Computed values

MgV4O5 (space group I4/m) was studied in r2SCAN+U, where its cell volume per atom equals 10 Å3/atom. Within DFT (r2SCAN), K5Ni2O6 (space group Cm) is found to have a cell volume per atom of 18 Å3/atom. Within r2SCANh, rock-salt LaN (space group Fm-3m) is found to have a cell volume per atom of 19 Å3/atom. Measurements on it find a volume of 18.50 Å³/atom (diffraction). Li3Ni7Zn2B6 (space group C222, #21) was studied in DFT (r2SCAN), where its cell volume per atom equals 10 Å3/atom. Within r2SCAN+rVV10, Cs2(OH)2·H2O (space group Imm2, #44) is found to have a cell volume per atom of 16 Å3/atom. LaFe4Si12 (space group Im-3) was studied in DFT (r2SCAN), where its cell volume per atom equals 17 Å3/atom. Within DFT (r2SCAN), LuMn5Bi6 (space group R-3, #148) is found to have a cell volume per atom of 26 Å3/atom. Within DFT (PBE), Ba4PtBi2 (space group I-42d, #122) is found to have a cell volume per atom of 41 Å3/atom. Within DFT (PBE), Na2FeS2 (space group Ibam, #72) is found to have a cell volume per atom of 21 Å3/atom. cubic SrRuO3 (space group Pm-3m, #221) was studied in DFT (r2SCAN), where its cell volume per atom equals 12 Å3/atom. Measurements on SrRuO3 (Pnma) find a volume of 12.08 Å³/atom (diffraction). Ca13Ni2Zn4 (space group Immm) was studied in DFT (r2SCAN), where its cell volume per atom equals 32 Å3/atom. Within DFT (PBE), Li2MgSi (space group Fm-3m) is found to have a cell volume per atom of 15 Å3/atom.